Computed values

Q: What does DFT-PBEsol give for TiSiO4 (I41md) (+1.5% biaxial strain in the (100) plane, other dimensions held)?
A: The average electron effective mass is 1.95 m0.

Task: estimate the GFN1-xTB (tight binding) result for Ga$_4$P$_2$AsSb (Pmm2) ((100) biaxial strain, ε$_∥$ = +2%, ε$_⊥$ = 0).
Answer: strain energy 8.769 meV/atom and average in-plane stress (σ$_{xx}$ + σ$_{yy}$)/2 (tensile > 0) 2.755 GPa

Task: estimate the PET-OMat-S (machine-learned potential) result for VMo2N3 (P-6m2) (+0.8% biaxial strain in the (11-20) plane).
Answer: strain energy 3.003 meV/atom and average in-plane stress (σ$_{xx}$ + σ$_{yy}$)/2 (tensile > 0) 5.991 GPa

Task: estimate the DFT-PBEsol result for MgSiP2 (Pna21).
Answer: V/N 21 Å3/atom
In the lab, MgSiP2 (I-42d) shows a volume of 20.65 Å³/atom (diffraction).

Q: What does PBE+D4 give for ordered In0.25Ga0.25Al0.5Sb (Pm) (remark: doubtful: the gap is so narrow that the bands may be inverted)?
A: The orientationally averaged effective hole mass (harmonic average) is 0.087 m0.

Q: What does PBEsol+SOC give for Ge2SeTe (Cm)?
A: The computed bandgap energy is 0.3 eV.

Q: What does DFT-PBE give for PbSi3C2Ge2 (Cmm2) (-3% uniaxial strain along [001])?
A: The V/N is 17 Å3/atom.

Q: What does DFT-PBEsol give for VMoGeSi3 (Amm2) (at 3 GPa)?
A: The V/N is 13 Å3/atom.

Q: What does DFT-PBEsol give for titanium(IV) oxide (P4$_2$/nmc)?
A: The computed bandgap energy is 2.4 eV.
In the lab, TiO2 (phase not stated) shows a band gap of 3.1 eV (approximate).

Q: What does DFT-PBEsol give for 4H-zinc monosulfide (ε$_{biax}$ = +0.8% in the (0001) plane)?
A: The V/N is 19 Å3/atom.
In experiments on unstrained ZnS (4-layer polytype, P63mc), the volume is 19.81 Å³/atom (diffraction).

Q: What does EAM (force field) give for TiW$_3$ (R-3m)?
A: The V/N is 16 Å3/atom.

Task: estimate the DFT (LDA) result for γ-copper monoiodide (remark: doubtful: it includes the strain energy of another functional's geometry).
Answer: energy relative to wurtzite -2.48 meV/atom

Task: estimate the DFT (LDA) result for ordered Si$_{0.375}$Ge$_{0.625}$ (Pmm2) (ε$_{biax}$ = -1.5% in the (100) plane).
Answer: computed bandgap energy 0.2 eV

Task: estimate the DFT-r2SCAN result for Ru$_5$Pt$_3$ (P-6m2).
Answer: V/N 14 Å3/atom

Q: What does PBE+D3(BJ) give for platinum dibismuthide (I4/mmm)?
A: The V/N is 24 Å3/atom.
In the lab, PtBi2 (Pa-3) shows a volume of 25.09 Å³/atom (diffraction).

Task: estimate the PET-OMat-S (machine-learned potential) result for Mg6PdSb (Amm2).
Answer: enthalpy of formation -0.2 eV atom⁻¹